| compound | space group | system | measured | method | volume [Å³/atom] |
|---|---|---|---|---|---|
| GeO | P4/nmm | - | - | r2SCAN+rVV10 | 13.6 |
| ScInO3 | R3c | - | - | PET-OMAD-S (machine-learned potential) | 12.2 |
| ordered Mg0.5Zn0.5O | P-4m2, tetragonal | under 8 GPa pressure | - | rigid-ion Morse (force field) | 11.3 |
| CuPt-ordered InP0.5As0.5 | R3m, rhombohedral | under 1 GPa pressure | - | PBE | 27.5 |
| CoSe | P6_3/mmc, hexagonal | uniaxial strain ε = -3.6% along [0001] | unstrained CoSe (P63/mmc): volume = 15.12 Å³/atom (diffraction) | PET-OMat-S (machine-learned potential) | 14.5 |
| KLiHI | P4mm | - | - | PET-MAD-S 1.6 (machine-learned potential) | 27.6 |
| CoNiSnSi | P4mm, tetragonal | - | - | PBE | 14.4 |
| Ba2Ge | Pnma, orthorhombic | uniaxial strain ε = +2% along [100] | unstrained Ba2Ge (Pnma): volume = 38.42 Å³/atom (diffraction) | SevenNet-l3i5+D3(BJ) (machine-learned potential) | 38.9 |